{"compound": "C-type lutetium disilicate", "system": "Mn_Lu, 1 in every 6 substituted", "method": "DFT-HSE06", "calculated max. energy gap near EF [eV]": 3.114, "calculated E_gap (HOMO-LUMO) [eV]": 3.114, "net spin magnetization integrated over the cell [Bohr magnetons]": 4, "highest spin moment of any atom [Bohr magnetons]": 3.580, "measured": "undoped Lu2Si2O7 (C2/m): optical gap = 7.15 eV (10 K, exciton peak in synchrotron VUV luminescence excitation)"}